Simulation summary

formula & symmetry & case & functional & result & experimental value \\
\hline
BaIr$_2$In$_9$ & P6/mmm & - & r2SCAN meta-GGA & atomic volume 25 Å3/atom & volume 24.16 Å³/atom (293 K, diffraction) \\
Ga$_2$CrMoO$_6$ & R3 & - & r2SCAN meta-GGA & ΔH$_f$ -2.0 eV/atom & - \\
antiperovskite La$_3$AlN & - & - & r2SCAN+rVV10 & density 5.79 g/cm³; energy relative to competing phases -73 meV per atom; cohesive energy 5.15 eV/atom; total DOS at the Fermi energy 0.46 per eV per atom & - \\
Co$_2$(PO$_4$)(OH) & Cc & - & r2SCAN meta-GGA & largest atom-resolved magnetic moment 2.55 Bohr magnetons; saturation magnetization 0.00 T; energy change from FM to the most stable non-FM ordering -20.7 meV per magnetic atom & - \\
K2Sn2O3 & I213 & - & HSE06 hybrid DFT & calculated smallest direct gap 1.95 eV; density 4.05 g/cm³; energy relative to competing phases -50 meV per atom & K2Sn2O3 (rhombohedral, R-3m): density 3.98 g/cm³ \\
BaMn$_2$P$_2$ & I4/mmm & - & r2SCAN meta-GGA & net spin moment 0.0 μ_B/atom & - \\
Rb$_2$Pt & P6$_3$/mmc & - & HSE06 hybrid DFT & calculated smallest direct gap 2.34 eV & - \\
LiGaSe$_2$ & I-42d & gap: HSE06, wavelength: 589, thickness: 500 & r2SCAN with independent particles and HSE06's gap & IPA optical dielectric constant 5.48 & - \\